DFT results

| crystal | symmetry | case | theory | remark | result | experiment |
|---|---|---|---|---|---|---|
| tetragonal SnGeC₆ | #111 | - | PET-OMat-S (machine-learned potential) | - | c44 152.0 GPa; Poisson's ratio (Voigt–Reuss–Hill average) 0.237; empirically predicted hardness H_V 20.89 GPa; polycrystalline longitudinal elastic wave velocity v_l 8.395 km/s; polycrystalline transverse sound velocity 4.927 km/s; elastic Debye temperature θ_D 765.3 K | - |
| cubic PtNiSi | #216 | - | PBE | - | calculated energy band gap 0.0 eV | PtNiSi (P-62m): band gap = 0 eV (metallic, no gap) |
| SnSiSSe₃ | - | 2D form, at the lattice parameters of SnGeSSe₃ | HSE06 | doubtful | electron affinity (EA) 5.6 eV | - |
| rhombohedral BiSbSTe₂ | #160 | - | PBE+D3(BJ) | - | G_VRH 23.95 GPa; modulus of elasticity (Hill average) 59.51 GPa; c11 85.68 GPa; c12 21.81 GPa; c13 25.32 GPa | - |
| monoclinic LuScTi₂O₇ | #15 | - | PBEsol | - | formation enthalpy -3.3 eV atom⁻¹ | - |
| orthorhombic TiTaGe₂Si₂ | #22 | - | TPSS | - | formation enthalpy -0.5 eV atom⁻¹ | - |
| monoclinic Ta₆WB₇ | #12 | at the lattice parameters of Ta₆WC₇ | SCAN | - | density of states N(E) averaged over approximately E_F ± 0.4 eV 0.197 states/eV per atom | - |
| ZrW3Si8 | Amm2 | - | PBE | - | formation enthalpy -0.1 eV atom⁻¹ | - |
| orthorhombic TiZr₂VSi₄ | #25 | - | vdW-DF-cx | doubtful: it includes the strain energy of another functional's geometry | formation enthalpy -0.5 eV atom⁻¹ | - |
| cubic KHgCl₃ | #221 | - | vdW-DF-cx | - | bulk modulus 44 GPa | - |
| orthorhombic Al₃PAs₂ | #44 | uniaxial [010] strain of +2% | r²SCAN | - | min. optical phonon freq. at Γ (imag. as negative) 105.2 cm-1; ε_∞ (isotropic average) 7.954; static refractive index n(0) averaged over directions 2.820 | - |
| zinc-blende cadmium sulfide | - | -3% (111) biaxial strain | RPBE+D3 | - | electron band mass 0.14 m₀ | unstrained CdS (wurtzite, zincblende): electron mass = 0.21 m_e (300 K) |